First-principles data

HSE06 fit to orders gives monoclinic SrBiFeTiO₆ in Pc (transition: Néel) a mean-field Néel temperature T_N from HSE06 energy mapping of 544 K, a Curie–Weiss temperature Θ_CW from a spin-model fit to HSE06 energies of magnetic orders of -585 K, a spin-wave bandwidth (HSE06, total-energy mapping) of 56 meV and a magnon velocity from HSE06 energy mapping of 23.6 km s⁻¹.

HSE06 fit to orders gives KNa2FeO3 in Pnma (transition: Néel) a mean-field Néel temperature T_N from HSE06 energy mapping of 595 K, a Curie–Weiss temperature Θ_CW from a spin-model fit to HSE06 energies of magnetic orders of -606 K, a spin-wave bandwidth (HSE06, total-energy mapping) of 61 meV and a magnon velocity from HSE06 energy mapping of 28.6 km s⁻¹.

HSE06 fit to orders predicts that Sr2CoTeO6 in P21/c (transition: Néel) has a mean-field Néel temperature T_N from HSE06 energy mapping of 29 K, a Curie–Weiss temperature Θ_CW from a spin-model fit to HSE06 energies of magnetic orders of -66 K, a spin-wave bandwidth (HSE06, total-energy mapping) of 9 meV and a magnon velocity from HSE06 energy mapping of 5.2 km s⁻¹.

HSE06 fit to orders predicts that R-phase BiFeO₃ (transition: Néel) has a mean-field Néel temperature T_N from HSE06 energy mapping of 717 K, a Curie–Weiss temperature Θ_CW from a spin-model fit to HSE06 energies of magnetic orders of -805 K, a spin-wave bandwidth (HSE06, total-energy mapping) of 75 meV and a magnon velocity from HSE06 energy mapping of 26.2 km s⁻¹. Experimentally, it has a highest magnon energy of 72.5 meV (at 5 K, by inelastic neutron scattering, on co-aligned single crystals).